First-principles data

Calculations on In4AsPSb2 (space group Pm) with PET-OMAD-S (machine-learned potential) yield a V/N of 30 Å³/atom.
With PBEsol, we obtain for CuCd3 (space group Pm-3m) a V/N of 18 Å³/atom.
Calculations on TiSi (space group Cmmm, orthorhombic) (-1.6% uniaxial strain along [001]) with LDA yield a V/N of 14 Å³/atom.
With PBE+D3(BJ), we obtain for 1T-SnSSe (-1% biaxial strain in the (0001) plane) a V/N of 24 Å³/atom.
Calculations on Pd3Li2TeO8 (space group R-3m, rhombohedral) with SevenNet-l3i5 (machine-learned potential) yield a V/N of 13 Å³/atom.
With PBE, we obtain for Ga2InN3 (space group P-3m1) (+2% uniaxial strain along [11-20]) a V/N of 11 Å³/atom.
With LDA, we obtain for trigonal Te (space group P3121) a V/N of 31 Å³/atom. Experimentally, it has a volume of 33.99 Å³/atom (diffraction).
Calculations on Cd4SSe2Te (space group Cm, monoclinic) (-1% uniaxial strain along [010]) with Stillinger-Weber (force field) yield a V/N of 28 Å³/atom.
With PBE, we obtain for C15 Zn2Zr (space group Fd-3m, cubic) a V/N of 17 Å³/atom. Measurements on it find a volume of 16.86 Å³/atom (diffraction).
With GFN1-xTB (tight binding), we obtain for MoSSe (space group P-6m2) (remark: doubtful: it relaxed to a cell whose proportions differ from the given one's by over 8%) a V/N of 19 Å³/atom.
With PBE, we obtain for Mo2WVSi8 (space group I-4m2, tetragonal) a V/N of 13 Å³/atom.
With PBEsol, we obtain for Hg3S2Se (space group R3, rhombohedral) a V/N of 27 Å³/atom.
With rev-vdW-DF2, we obtain for MoWS3Te (space group P3m1, trigonal) a V/N of 20 Å³/atom.
With optB88-vdW, we obtain for Ni3Zn (space group Pm-3m) a V/N of 11 Å³/atom.
Calculations on SrCeO3 (space group P3m1) (-4.5% biaxial strain in the (0001) plane) with PBE yield a V/N of 15 Å³/atom.
With WC, we obtain for Pb2TeS (space group Imma, orthorhombic) a V/N of 29 Å³/atom.